Simulation summary

Compound	Space group	System	measured	Functional	Remark	Result
tetragonal InSn2	I4/mmm	-	-	OFR2	-	density of electronic states g(E) within roughly 0.2 eV on either side of the Fermi level 0.519 states/eV per atom
monoclinic Y4Au4Si3Ge	Cm	-	-	r²SCAN	-	ρ 8.697 g/cm3; average nearest-neighbor distance ⟨d_NN⟩ 2.670 Å; cell length a 17.18 Å; b lattice parameter 4.304 Å; unit-cell parameter c 7.450 Å; conventional unit cell angle β 115.7 °
TaMoTe4	Pmn21	sheet, 1 layer	-	HSE06+D3(BJ)	doubtful	vacuum work function 5.06 eV
tetragonal V2Ru3In	P4/mmm	Va_Ru (q = 0) (4-fold site), 24-atom supercell, referenced to the pure elements	-	r²SCAN	doubtful: it includes the strain energy of another functional's geometry	E_f 1.07 eV
MnGe2Cl6	C2/m	neutral Cl vacancy (1-fold site), 27-atom cell	-	rev-vdW-DF2	-	theoretical maximum bandgap in the neighbourhood of the Fermi energy 1.521 eV; theoretical energy gap between occupied and unoccupied states 0.000 eV
monoclinic SrCaI4	P2/m	two-dimensional (2D) nanosheet, 1 monolayer	-	PBEsol+D3	-	conduction band minimum below the vacuum level 2.86 eV
YbBi2O4I	P4/mmm	-	a = 3.866, c = 9.505 Å (tetragonal P4/mmm, 30 K, time-of-flight neutron powder diffraction)	r²SCAN	-	cell length a 3.900 Å; unit-cell parameter c 9.716 Å; ρ 8.787 g/cm3; average nearest-neighbor distance ⟨d_NN⟩ 2.404 Å; avg. distance from Yb to its 8 NNs 2.383 Å
Hg5Zn2Se7	P1	As substituting for Se (site 2 of 4), 1 in 14	-	mBEEF	doubtful: it includes the strain energy of another functional's geometry	ΔE_sub 1.23 eV
Sc2Pd2Ga	Immm	(100) surface, 6.4 Å film	-	HSE06	-	density of electronic states g(E) within roughly 0.2 eV on either side of the Fermi level 0.551 states/eV per atom
monoclinic InGaAsSb(010) surface	Cm	4.3-Å-thick slab	-	sX-LDA	-	theoretical band gap 1.63 eV
hexagonal MoAs(11-20) surface	P-6m2	5.0-Å-thick slab	-	r²SCAN	-	density of electronic states g(E) within roughly 0.2 eV on either side of the Fermi level 0.434 states/eV per atom
Be6NiZn	R-3m	(11-20) surface, 3.7 Å film	-	SG4	doubtful: it includes the strain energy of another functional's geometry	surface energy σ 1.92 J m-2
tetragonal CaCoMnGe2(100) surface	I-4m2	3.9-Å-thick slab	-	HSE06	-	theoretical band gap 0.00 eV
rhombohedral Pt3Cu	R-3m	-	-	PET-OMat-S (machine-learned potential)	-	enthalpy of formation -0.08 eV per atom
tetragonal TiZn(101) surface	P4/mmm	18.0-Å-thick slab	-	HSE06	doubtful: it includes the strain energy of another functional's geometry	surface energy σ 1.99 J m-2
LaSe2	Immm	-	-	HSE06	doubtful: it includes the strain energy of another functional's geometry	enthalpy of formation -1.94 eV per atom
hexagonal Y10Sn3As3	P-62m	Vac_Sn (q = 0), 32-atom supercell, referenced to the pure elements	-	r²SCAN	-	E_f 3.54 eV
monoclinic Y2BiCu3O6	C2/m	-	-	HSE06	-	cell volume per atom 15.9 Å³/atom
monoclinic Ti8C3N4	C2/m	P_C (site 2 of 2), substitution level 1/6	-	PBEsol	-	ΔE_sub 1.76 eV
rhombohedral Cr3GaTiSe8	R3m	Ti_Cr (q = 0), 26-site supercell	-	HSE06	doubtful	theoretical maximum bandgap in the neighbourhood of the Fermi energy 0.638 eV
monoclinic Cu4C4N4SeS3	Cm	-	-	PET-OMAD-S (machine-learned potential)	-	bulk modulus 51 GPa
trigonal TiTa5Al2C4	P-3m1	Sc_Ta (site 2 of 3), substitution level 1/20	-	r²SCAN	-	density of electronic states g(E) within roughly 0.4 eV on either side of the Fermi level 0.279 states/eV per atom
WTi2O6	-	(10-10) thin film, film thickness ~13 Å, plane indexed on the ordered lattice, V replacing the outermost Ti atoms	-	HSE06	-	theoretical band gap 0.00 eV
Mg6STeSe4	C2/m	-	-	r²SCAN	-	aggregate shear-wave velocity V_S 3.289 km s⁻¹; Debye temperature from elastic constants 393.4 K